At the r2SCAN+rVV10 level, Rb3K2TlI6 [C2/m] shows a heat of formation of -1.53 eV atom⁻¹.
As measured, SiCl2 (C2/c) has a volume of 30.35 Å³/atom (293 K, diffraction). According to r2SCAN+rVV10, SiCl2 [C2/c] has a volume per atom of 28.9 Å³/atom.